First-principles data

Task: estimate the DFT (PBEsol) result for cubic Fe2 Ni1 O4 in Fd-3m (pressure: 5 GPa).
Answer: density of states within about 0.4 eV of the Fermi level 0.812 states/eV per atom, spin polarisation near the Fermi level -83.26 % and largest spin moment on one atom 1.279 μB
Experiment gives Fe2 Ni1 O4 (inverse spinel, Fd-3m) at ambient pressure an ordered moment of 4.73 μB (for Fe, octahedral B site, neutron diffraction).

Task: estimate the PBE+D3 result for a nanosheet of Bi2 S3 (uniaxial ε = +6% along the shortest lattice translation) (remark: doubtful).
Answer: hole mass (harmonic mean over directions) 0.719 m_e

Task: estimate the WC result for orthorhombic Mg1 Mn1 S1 Se1 in Pmm2 (remark: not the ground state).
Answer: largest spin moment on one atom 4.281 μB

Task: estimate the DFT (r2SCAN) result for PdCo5 in P-6m2.
Answer: density of states within about 0.2 eV of the Fermi level 0.837 states/eV per atom, spin polarisation near the Fermi level -67.71 % and largest spin moment on one atom 1.931 μB

Task: estimate the DFT (PBEsol) result for monoclinic Fe1 S8 Ti4 in C2/m.
Answer: density of states within about 0.4 eV of the Fermi level 0.471 states/eV per atom

Q: What does DFT (LDA) give for trigonal Al1 Ga2 Sb3 in P3m1?
A: The volume is 28 Å³ per atom.

Q: What does hybrid DFT (HSE06) give for rhombohedral Al1 N4 Y3 in R-3m (keeping the Y3ScN4 lattice)?
A: The theoretical smallest direct gap is 2.304 eV.

Q: What does rev-vdW-DF2 give for orthorhombic Cd2 Se1 Sn2 Te3 in Pmm2?
A: The density of states within about 0.2 eV of the Fermi level is 0.217 states/eV per atom.

Task: estimate the DFT (LDA) result for tetragonal In3 P1 Sb2 in I-4m2.
Answer: formation energy -0.1 eV per atom

Task: estimate the PBE+D3(BJ) result for BiSbO4 in P21/c.
Answer: mean electron effective mass 0.50 electron masses

Task: estimate the GW (G0W0@PBE) result for quartz (SiO2) in P3221.
Answer: theoretical smallest direct gap 9.254 eV
Experiment gives SiO2 (P42/mnm) an optical gap of 8.75 eV (single crystal, 290 K, optical absorption threshold).

Task: estimate the PBE+D3(BJ) result for monoclinic Br1 Hg1 P1 in Cm (-1.5% equibiaxial strain in (001)).
Answer: theoretical band gap 0.0 eV

Q: What does DFT (PBEsol) give for hexagonal WN in P-6m2 (+3% biaxial (0001) strain at constant perpendicular cell length) (remark: doubtful: the k-mesh, or the interpolation on it, may be too coarse)?
A: The density of states within about 0.2 eV of the Fermi level is 0.524 states/eV per atom.

Task: estimate the DFT (PBE) result for zinc-blende AlP in F-43m (on the lattice of GaP).
Answer: mean distance to the nearest neighbour 2.383 Å and mean distance from the Al site to its 4 nearest neighbours 2.383 Å

Q: What does DFT (PBE) give for trigonal Mg1 O2 Zn1 in P3m1 (-1% equibiaxial strain in (0001)) (remark: without LO-TO splitting)?
A: The highest zone-center phonon frequency is 524 cm⁻¹.

Task: estimate the GW (G0W0@PBE) result for 2H-WSe2 (-1.2% equibiaxial strain in (0001)).
Answer: theoretical band gap 1.3 eV
As measured, unstrained WSe2 (2H, P63/mmc) has a band gap of 1.3 eV (time-resolved ARPES).

Q: What does DFT (PBEsol) give for alpha-Ta2C in P-3m1 (+1.2% biaxial strain in the (0001) plane)?
A: The strain normal to the (0001) plane is -0.668 %.

Q: What does DFT (PBEsol) give for trigonal Al5 C6 Ga5 P2 in P3m1?
A: The density of states within about 0.4 eV of the Fermi level is 0.057 states/eV per atom.

Q: What does DFT (PBEsol) give for Ti3InN in Pm-3m (+1.5% uniaxial strain along [110])?
A: The density is 6.311 g/cm³, the mean distance to the nearest neighbour is 2.242 Å, the shortest distance from N to its first shell of neighbours is 2.052 Å, the longest distance from N to its first shell of neighbours is 2.090 Å and the mean transverse strain is -0.621 %.
When unstrained Ti3InN (cubic, Pm-3m) is measured, the density is 6.15 g/cm³ (X-ray density).

Task: estimate the DFT (r2SCAN) result for Hf3NbS8 in Pm-3m (at 4.5 GPa).
Answer: volume 19 Å³ per atom

Q: What does TPSS give for 4H-SiC in P63mc (+1.6% biaxial strain in the (11-20) plane)?
A: The theoretical smallest direct gap is 3.301 eV.
Experimentally, unstrained SiC (cubic, F-43m) has a smallest direct gap of 6.0 eV (300 K).

Q: What does SCAN give for orthorhombic Ge1 Hf1 O8 Ti2 in Pmm2 (-2% equibiaxial strain in (001))?
A: The hole mass (harmonic mean over directions) is 2.273 m_e.

Q: What does PBEsol+D3(BJ) give for tetragonal Br1 Hg1 in I41/amd?
A: The volume is 27 Å³ per atom.
Experiment gives Br1 Hg1 (I4/mmm) a volume of 30.00 Å³/atom (diffraction).

Q: What does DFT (PBE) give for monoclinic Hf1 O4 W1 in Pc?
A: The density of states within about 0.4 eV of the Fermi level is 0.338 states/eV per atom.

Q: What does MACE-MPA-0+D3(BJ) (machine-learned potential) give for cubic Li1 O6 Rb1 Ta2 in Fm-3m?
A: The lowest optical phonon at the zone centre (negative if imaginary) is -232.2 cm⁻¹.

Task: estimate the PET-OMat-S (machine-learned potential) result for orthorhombic Ni3 Ru1 Si8 in Cmmm.
Answer: lowest optical phonon at the zone centre (negative if imaginary) 84.14 cm⁻¹

Task: estimate the DFT (PBE) result for hexagonal Mo1 N2 W1 in P-6m2 (ordering with P-6m2 symmetry, 12% of pairs unlike).
Answer: volume 10 Å³ per atom

Task: estimate the DFT (PBEsol) result for Ge3Si in P-4m2 (-3% biaxial strain in the (100) plane, other dimensions held).
Answer: mean distance to the nearest neighbour 2.371 Å, shortest distance from Si to its first shell of neighbours 2.357 Å and longest distance from Si to its first shell of neighbours 2.377 Å

Task: estimate the DFT (PBE) result for monoclinic Al5 As1 Ga1 P1 Sb4 in Pm (+0.75% equibiaxial strain in (100)).
Answer: longest distance from Al to its first shell of neighbours 2.725 Å and strain normal to the (100) plane -0.466 %

Task: estimate the r²SCAN+rVV10 result for Ni3Fe in R-3m.
Answer: density of states within about 0.2 eV of the Fermi level 0.937 states/eV per atom, mean Fermi velocity 3.427 10⁵ m/s, spin polarisation near the Fermi level -70.38 % and largest spin moment on one atom 2.841 μB
In experiments on Ni3Fe (Pm-3m), the ordered moment is 2.75 μB (for Fe, neutron diffraction).

Q: What does DFT (PBEsol) give for trigonal C2 Si1 Ta1 in P3m1?
A: The bulk modulus is 208 GPa.

Q: What does r²SCAN+rVV10 give for bct Sn in I4/mmm?
A: The theoretical band gap is 0.0 eV.
Measurements on Sn (α, Fd-3m) find a band gap of 0.0 eV (300 K).